Within DFT-PBE, zinc-blende cadmium sulfide in F-43m (+2% strain along [111], no Poisson relaxation) is found to have a mean distance to the nearest neighbour of 2.576 Å, a shortest distance from S to its first shell of neighbours of 2.576 Å and a longest distance from S to its first shell of neighbours of 2.587 Å.

In experiments on AlNa3P2 (Ibam), the volume is 22.63 Å³/atom (diffraction). Within PET-OMat-S+D3(BJ) (machine-learned potential), AlNa3P2 in C2/c is found to have a volume of 21.1 Å³ per atom.

Within GFN1-xTB (tight binding), TaSi3C2Ge2 in Cm (remark: doubtful: it relaxed to a cell whose proportions differ from the given one's by over 8%) is found to have a volume of 14.8 Å³ per atom.

Within CHGNet 0.3.0 (machine-learned potential), HgY in Pm-3m is found to have a longitudinal speed of sound in a polycrystal of 2.775 km/s, a transverse speed of sound in a polycrystal of 0.969 km/s and an elastic Debye temperature of 110.7 K.